DFT results

1. niobium(IV) selenide [P6_3/mmc, no. 194]: PBE+D3(BJ) atomic volume 20.5 Å^3/atom [experiment: NbSe2 (P-6m2): volume 21.56 Å³/atom (diffraction)]
2. Li4Ag2InBi [R3m], neutral Bi-on-Li antisite (site 4 of 4), 32-atom cell, from the pure elements: revPBE+D3(BJ) (remark: doubtful: it includes the strain energy of another functional's geometry) E_form 1.05 eV
3. MoSi2-type AlAu2, (110) surface plane, 7.0 Å thick layer: DFT (LDA) DOS near EF (about ±0.2 eV) 0.323 states/eV per atom
4. ordered HfSn0.5Si0.5O4 [I-4m2, no. 119], neutral tin-on-hafnium antisite defect (8-fold site), 24-atom cell, chemical potentials of the pure elements: PET-OMat-S (machine-learned potential) E_form 6.65 eV
5. CdPbBr4 [P2/m, no. 10]: rev-vdW-DF2 a-axis lattice constant 6.261 Å, unit-cell parameter b 4.156 Å, lattice constant c 7.408 Å, ρ_calc 5.508 g cm⁻³, mean nearest-neighbour distance 2.863 Å, conventional unit-cell parameter β 91.13 deg
6. ordered Sn0.5Ge2.5N4 [Pm, no. 6]: DFT-PBEsol longitudinal wave speed cL in a polycrystal 6.527 km/s, polycrystalline shear wave velocity 3.463 km/s, θD^el 489.8 K
7. ordered TaNSe0.25S0.75 [I4mm, no. 107]: DFT-PBEsol polycrystalline shear wave velocity 2.611 km/s, θD^el 373.5 K
8. MoNb [Cmmm, no. 65], (100) surface plane, 6.4 Å thick layer: DFT-PBEsol calculated bandgap energy 0.00 eV
9. Th3Na [Pm-3m, no. 221]: DFT (LDA) (remark: doubtful: it includes the strain energy of another functional's geometry) mixing energy relative to Th and Na in the Fm-3m structure 407.0 meV per atom
10. hafnium(IV) oxide [Pca2_1, no. 29], (100) surface plane, 5.3 Å thick layer: SevenNet-l3i5 (machine-learned potential) specific surface energy 1.04 J/m2
11. boron monoarsenide [P6_3/mmc, no. 194], 2D slab, 1 monolayer: DFT-HSE06 CBM depth below vacuum 4.02 eV
12. Pd2BaPAs [P4mm, no. 99]: PET-OMAD-S (machine-learned potential) Hill shear modulus 29.49 GPa, Young's modulus (Voigt–Reuss–Hill average) 75.72 GPa, elastic tensor component C11 140.7 GPa, elastic tensor component C12 33.34 GPa, elastic tensor component C13 40.21 GPa, elastic tensor component C33 59.13 GPa
13. zinc-blende CuCl [F-43m], (110) surface, 13.1 Å film: DFT-PBE (remark: doubtful: the cells may differ in a second way, such as a distortion that only some of them made, so their differences needn't come from the stated change) CBM depth below vacuum 3.55 eV
14. KFe2S3 [Cmcm]: DFT (LDA) (remark: doubtful) DOS near EF (about ±0.4 eV) 0.609 states/eV per atom
15. NiAs-type titanium monosulphide: DFT-PBEsol a-axis lattice constant 3.207 Å, lattice constant c 6.406 Å, ρ_calc 4.653 g cm⁻³, mean nearest-neighbour distance 2.448 Å, closest atom–atom distance 2.448 Å [experiment: a = 3.299, c = 6.38 Å (diffraction), density 4.46 g/cm³ (hexagonal, theoretical density)]
16. RuFeBr6 [R3], sheet, 1 layer: DFT (LDA) work function φ 5.97 eV